Relaxed structures from a DFT study of Mg on Hf's site in HfO2 (P21/c)

They can include metastable forms, forms that only their symmetry keeps from distorting, and reference structures, such as a clean host or a free molecule. Many lattices were held, and may come from another functional.

A supercell with the defect (23 Hf, 1 Mg and 48 O atoms, charge +1, net moment 1 μB), relaxed in r2SCAN:
72
Lattice="5.95 -5.1583 -5.2013 5.95 5.1583 -5.2013 9.3195 0 5.1823" pbc="T T T"
Mg 12.378 0.112 -8.844
O 11.101 1.344 -7.853
O 11.63 -1.392 -7.689
O 13.515 0.808 -7.071
O 8.39 0.855 -6.917
Hf 10.113 -0.244 -6.727
Hf 15.23 -0.089 -6.646
Hf 7.217 2.416 -6.245
O 14.096 -1.715 -6.126
O 8.951 -1.76 -5.924
O 8.952 3.484 -5.946
O 10.791 1.241 -5.295
O 15.882 1.272 -5.285
O 6.245 -1.281 -5.087
O 11.338 -1.221 -5.109
O 16.367 -1.222 -5.111
O 6.08 3.863 -5.119
O 8.246 -3.666 -4.387
O 13.106 1.717 -4.443
O 7.977 1.852 -4.279
Hf 14.811 -2.375 -4.17
Hf 9.823 2.661 -4.227
Hf 9.894 -2.289 -4.108
Hf 14.798 2.817 -4.121
Hf 6.852 0.198 -3.686
Hf 11.996 0.225 -3.673
Hf 17.011 0.234 -3.663
O 8.579 -0.904 -3.425
O 18.676 -0.894 -3.389
O 13.685 -0.847 -3.441
O 10.363 -3.783 -2.691
O 5.275 1.285 -2.73
O 10.397 1.312 -2.723
O 15.439 1.351 -2.71
O 10.551 3.873 -2.622
O 5.802 -1.337 -2.52
O 10.922 -1.303 -2.493
O 15.944 -1.342 -2.513
O 12.638 -4.304 -1.814
O 7.578 0.816 -1.792
O 2.497 0.887 -1.803
O 12.695 0.893 -1.809
Hf 4.218 -0.21 -1.534
Hf 9.299 -0.23 -1.525
Hf 14.395 -0.208 -1.523
Hf 6.442 -2.835 -1.154
Hf 16.53 -2.793 -1.165
Hf 11.533 -2.778 -1.069
Hf 6.427 2.357 -1.14
Hf 11.456 2.372 -1.099
O 8.154 -1.753 -0.846
O 13.229 -1.704 -0.816
O 13.115 3.48 -0.832
O 15.052 -3.873 -0.143
O 15.037 1.22 -0.108
O 4.862 1.266 -0.121
O 9.908 1.252 -0.139
O 5.367 -1.261 0.063
O 10.426 -1.248 0.105
O 12.207 1.695 0.746
O 12.244 -3.456 0.798
O 7.133 1.743 0.789
Hf 13.979 -2.392 1.081
O 2.45 0.173 1.053
Hf 13.92 2.776 1.058
Hf 5.967 0.227 1.491
Hf 11.074 0.202 1.51
O 7.648 -0.872 1.785
O 12.778 -0.891 1.802
O 9.489 1.33 2.449
O 9.978 -1.309 2.703
Hf 8.416 -0.211 3.695

A supercell with the defect (47 Hf, 1 Mg and 96 O atoms, charge +1, net moment 1 μB), relaxed in r2SCAN:
144
Lattice="-4.2297 10.3166 -5.1886 -4.2297 -10.3166 -5.1886 -6.8102 0 10.3962" pbc="T T T"
Mg -7.982 0.123 -8.819
O -8.717 -1.372 -7.658
O -6.849 -4.328 -6.954
O -6.847 0.822 -7.027
Hf -10.223 -0.211 -6.7
Hf -8.013 -2.781 -6.288
Hf -8.004 2.322 -6.297
O -6.268 -1.711 -6.091
O -6.278 3.421 -5.995
O -4.433 -9.028 -5.309
O -4.484 -3.92 -5.315
O -9.568 1.237 -5.273
O -4.471 1.254 -5.26
O -4.454 6.382 -5.283
O -9.07 -1.253 -5.074
O -7.264 -3.413 -4.386
O -7.253 1.699 -4.396
O -7.282 6.852 -4.39
Hf -5.535 -7.553 -4.103
Hf -10.626 -2.358 -4.106
Hf -5.544 -2.37 -4.13
Hf -5.563 2.806 -4.095
Hf -5.575 7.946 -4.106
Hf -3.339 -4.967 -3.675
Hf -8.412 -4.943 -3.684
Hf -8.425 0.205 -3.678
Hf -8.448 5.36 -3.669
Hf -3.346 5.377 -3.663
Hf -3.325 0.208 -3.644
O -6.695 -6.012 -3.421
O -11.812 -0.869 -3.364
O -6.696 -0.853 -3.429
O -6.73 4.29 -3.389
O -5.018 -8.956 -2.654
O -9.985 -3.83 -2.695
O -4.898 -3.833 -2.722
O -9.99 1.318 -2.69
O -4.903 1.335 -2.691
O -4.915 6.465 -2.705
O -4.392 -6.491 -2.49
O -9.497 -1.328 -2.485
O -4.412 -1.335 -2.497
O -9.508 3.814 -2.468
O -4.404 3.839 -2.49
O -7.683 -4.311 -1.792
O -2.594 -4.311 -1.801
O -7.685 0.848 -1.781
O -2.608 0.848 -1.767
O -12.776 0.889 -1.774
O -7.705 6.016 -1.775
Hf -5.969 -5.393 -1.52
Hf -11.057 -0.194 -1.51
Hf -5.959 -0.213 -1.52
Hf -5.977 4.954 -1.51
Hf -8.818 -2.787 -1.105
Hf -3.781 -2.807 -1.085
Hf -8.83 2.356 -1.085
Hf -3.772 2.368 -1.074
Hf -8.868 7.523 -1.073
O -7.15 -6.88 -0.8
O -7.129 -1.729 -0.821
O -2.095 -1.727 -0.823
O -7.132 3.429 -0.801
O -2.035 3.418 -0.836
O -7.166 8.603 -0.79
O -12.261 -1.66 -0.718
O -12.254 3.414 -0.706
O -10.428 -3.899 -0.104
O -5.357 -3.921 -0.109
O -10.405 1.269 -0.089
O -5.348 1.251 -0.102
O -10.433 6.413 -0.088
O -5.34 6.414 -0.106
O -9.929 -6.391 0.111
O -4.842 -6.425 0.11
O -9.903 -1.253 0.094
O -4.853 -1.256 0.109
O -9.882 3.948 0.126
O -4.837 3.913 0.107
O -8.126 -8.605 0.813
O -8.131 -3.451 0.806
O -12.963 1.495 0.832
O -8.14 1.734 0.843
O -3.049 1.728 0.812
O -8.125 6.905 0.827
O -13.249 -3.283 0.946
Hf -11.399 -2.5 0.996
Hf -6.396 -7.545 1.079
Hf -6.406 -2.375 1.084
O -12.817 0.183 1.108
Hf -6.402 2.797 1.087
Hf -11.329 2.88 1.123
Hf -9.249 -4.972 1.536
Hf -9.302 0.22 1.523
Hf -4.214 0.216 1.515
Hf -9.269 5.437 1.56
O -7.579 -6.058 1.834
O -7.622 -0.885 1.795
O -2.512 -0.859 1.777
O -12.668 4.219 1.821
O -7.57 4.325 1.796
O -10.814 -3.853 2.49
O -5.787 -3.848 2.496
O -5.801 1.322 2.49
O -10.853 1.386 2.536
O -10.869 6.506 2.514
O -10.676 -1.291 2.601
O -10.363 -6.511 2.706
O -5.302 -1.341 2.703
O -5.267 3.823 2.697
O -10.314 3.874 2.735
O -10.355 9 2.723
O -8.555 -4.313 3.43
O -8.602 0.813 3.435
O -3.507 0.839 3.414
O -8.543 6.062 3.469
Hf -11.946 -5.38 3.687
Hf -6.843 -5.386 3.703
Hf -6.851 -0.219 3.682
Hf -11.932 4.934 3.708
Hf -6.831 4.939 3.658
Hf -11.952 -0.094 3.779
Hf -9.774 -7.949 4.067
Hf -9.75 -2.8 4.124
Hf -9.703 2.38 4.148
Hf -4.634 2.357 4.112
Hf -9.77 7.582 4.165
O -8.048 -1.723 4.375
O -7.982 3.417 4.365
O -6.207 1.253 5.086
O -10.757 -6.431 5.314
O -10.785 -1.242 5.301
O -5.733 -1.248 5.304
O -10.788 3.897 5.322
O -10.882 9.032 5.295
O -8.996 -3.456 5.986
O -8.985 1.738 6.029
Hf -7.282 -2.365 6.278
Hf -7.261 2.794 6.266
Hf -5.063 0.209 6.713
O -8.402 4.353 6.944
O -8.428 -0.86 6.996
O -6.629 1.326 7.674
Hf -7.694 -0.221 8.913

A supercell with the defect (23 Hf, 1 Mg and 48 O atoms, charge +1, net moment 1 μB), relaxed in HSE06:
72
Lattice="5.9533 -5.1465 -5.1997 5.9533 5.1465 -5.1997 9.3196 0 5.1751" pbc="T T T"
Mg 12.365 0.103 -8.839
O 11.107 1.339 -7.852
O 11.625 -1.396 -7.686
O 13.527 0.808 -7.083
O 8.399 0.855 -6.929
Hf 10.114 -0.247 -6.729
Hf 15.233 -0.089 -6.64
Hf 7.228 2.409 -6.243
O 14.093 -1.705 -6.114
O 8.954 -1.751 -5.916
O 8.958 3.476 -5.94
O 10.807 1.234 -5.297
O 15.897 1.27 -5.288
O 6.243 -1.279 -5.09
O 11.34 -1.222 -5.108
O 16.365 -1.223 -5.114
O 6.075 3.849 -5.12
O 13.122 1.698 -4.459
O 8.25 -3.649 -4.398
O 7.989 1.835 -4.295
O 8.378 -4.939 -4.168
Hf 14.812 -2.372 -4.176
Hf 9.831 2.647 -4.238
Hf 9.901 -2.279 -4.11
Hf 14.801 2.809 -4.126
Hf 6.858 0.196 -3.686
Hf 12.004 0.223 -3.673
Hf 17.02 0.233 -3.665
O 8.582 -0.907 -3.417
O 13.682 -0.859 -3.431
O 18.677 -0.903 -3.387
O 10.37 -3.777 -2.695
O 5.285 1.275 -2.731
O 10.413 1.308 -2.727
O 15.451 1.346 -2.717
O 10.534 3.867 -2.63
O 5.801 -1.336 -2.524
O 10.92 -1.299 -2.495
O 15.942 -1.338 -2.52
O 12.647 -4.285 -1.83
O 7.588 0.825 -1.807
O 2.503 0.891 -1.811
O 12.709 0.903 -1.825
Hf 4.219 -0.217 -1.54
Hf 9.3 -0.23 -1.53
Hf 14.399 -0.206 -1.53
Hf 6.449 -2.834 -1.158
Hf 16.535 -2.782 -1.176
Hf 11.539 -2.772 -1.071
Hf 6.428 2.346 -1.138
Hf 11.46 2.364 -1.1
O 8.151 -1.74 -0.839
O 13.225 -1.689 -0.809
O 13.108 3.482 -0.823
O 15.061 -3.861 -0.156
O 9.917 1.249 -0.145
O 15.049 1.217 -0.116
O 4.867 1.26 -0.122
O 5.365 -1.264 0.06
O 10.422 -1.247 0.101
O 12.216 1.677 0.729
O 12.256 -3.458 0.781
O 7.14 1.723 0.774
Hf 13.92 2.764 1.048
Hf 13.982 -2.387 1.071
Hf 5.966 0.224 1.489
Hf 11.077 0.198 1.507
O 7.639 -0.886 1.795
O 12.775 -0.899 1.804
O 9.499 1.326 2.44
O 9.972 -1.305 2.697
Hf 8.413 -0.213 3.686

A supercell with the defect (23 Hf, 1 Mg and 48 O atoms, charge +1, net moment 1 μB), relaxed in PBEsol:
72
Lattice="5.9388 -5.1564 -5.1834 5.9388 5.1564 -5.1834 9.2859 0 5.1461" pbc="T T T"
Mg 12.358 0.112 -8.815
O 11.069 1.347 -7.82
O 11.605 -1.397 -7.671
O 13.474 0.801 -7.029
O 8.368 0.841 -6.884
Hf 10.095 -0.251 -6.708
Hf 15.199 -0.095 -6.646
Hf 7.192 2.407 -6.228
O 14.072 -1.728 -6.129
O 8.93 -1.77 -5.914
O 8.931 3.474 -5.946
O 10.76 1.238 -5.277
O 15.833 1.267 -5.276
O 6.236 -1.279 -5.08
O 11.315 -1.219 -5.109
O 16.332 -1.218 -5.119
O 6.075 3.86 -5.112
O 8.256 -3.689 -4.388
O 13.057 1.743 -4.416
O 7.951 1.859 -4.264
Hf 14.779 -2.365 -4.172
Hf 9.798 2.667 -4.22
Hf 9.873 -2.29 -4.104
Hf 14.765 2.821 -4.122
Hf 6.832 0.202 -3.679
Hf 11.957 0.23 -3.671
Hf 16.958 0.237 -3.668
O 13.658 -0.828 -3.459
O 8.56 -0.898 -3.431
O 18.632 -0.879 -3.412
O 10.336 -3.78 -2.685
O 5.26 1.286 -2.72
O 10.358 1.31 -2.719
O 15.39 1.352 -2.71
O 10.546 3.865 -2.626
O 5.79 -1.336 -2.523
O 10.899 -1.304 -2.501
O 15.905 -1.348 -2.531
O 12.595 -4.322 -1.807
O 7.554 0.804 -1.785
O 2.489 0.876 -1.795
O 12.65 0.874 -1.801
Hf 4.212 -0.212 -1.537
Hf 9.28 -0.237 -1.532
Hf 14.359 -0.217 -1.537
Hf 6.413 -2.833 -1.151
Hf 16.477 -2.805 -1.176
Hf 11.493 -2.784 -1.079
Hf 6.408 2.35 -1.143
Hf 11.417 2.369 -1.114
O 8.135 -1.765 -0.864
O 13.088 3.46 -0.864
O 13.198 -1.724 -0.846
O 15.004 -3.874 -0.153
O 9.874 1.247 -0.144
O 14.984 1.216 -0.121
O 4.849 1.262 -0.125
O 5.351 -1.259 0.047
O 10.401 -1.248 0.081
O 12.16 1.713 0.739
O 12.198 -3.439 0.793
O 7.104 1.761 0.79
Hf 13.88 2.778 1.031
Hf 13.939 -2.386 1.055
O 2.458 0.15 1.087
Hf 5.945 0.231 1.476
Hf 11.032 0.209 1.483
O 7.637 -0.85 1.748
O 12.744 -0.875 1.758
O 9.452 1.329 2.431
O 9.951 -1.311 2.666
Hf 8.392 -0.216 3.662
